DFT results

CsSrBi (space group F-43m)
functional: r²SCAN+rVV10
mass per unit volume: 4.69 g/cc
E$_{compound}$ − E$_{competing}$ phases: 242 meV atom⁻¹
E$_{coh}$: 2.42 eV per atom

NiFe$_2$F$_6$ (space group P4$_2$/mnm)
functional: r²SCAN+U
highest magnetic moment on any atom: 3.46 μ_B
magnetization: 0.00 T
ferromagnetic stabilization energy relative to the lowest competing magnetic order: -19 meV per magnetic atom

FeNi2Ir (space group P4/mmm)
functional: PBE
highest magnetic moment on any atom: 2.89 μ_B
magnetization: 1.13 T
magnitude of the spin polarization at the Fermi level: 10 %
ferromagnetic stabilization energy relative to the lowest competing magnetic order: 12 meV per magnetic atom

LiBO2 (space group P41212)
functional: G0W0 from r²SCAN, before the exciton
calculated G₀W₀ quasiparticle gap (excitonic effects neglected): 11.49 eV

ScAlB$_2$O$_6$ (space group C2/c)
functional: r2SCAN
compression modulus: 233 GPa

tetragonal LiYO$_2$
functional: r²SCAN+U
formation enthalpy: -3.22 eV per atom

CrAsS (space group Pmn21)
functional: PBE
mean atomic volume: 17.6 Å3/atom

PdF$_2$ (space group Immm)
functional: r2SCAN
formation enthalpy: -1.33 eV per atom
measured: PdF2 (P42/mnm): formation enthalpy -495 kJ/mol (at 298 K, by solution calorimetry)

LiCrVO$_3$ (space group Imm2)
functional: r2SCAN
mass per unit volume: 4.88 g/cc
E$_{compound}$ − E$_{competing}$ phases: 53 meV atom⁻¹
E$_{coh}$: 5.39 eV per atom
total density of states (TDOS) at E$_F$: 0.15 per eV per atom

double perovskite Y$_2$CoMnO$_6$
functional: r2SCAN
formation enthalpy: -2.85 eV per atom

Sc4Co2Cd2In3 (space group P2/m)
functional: r2SCAN
mean atomic volume: 20.3 Å3/atom

La(CN2)Cl (space group P21/m)
functional: r2SCAN
mass per unit volume: 4.43 g/cc
E$_{compound}$ − E$_{competing}$ phases: -48 meV atom⁻¹
E$_{coh}$: 5.95 eV per atom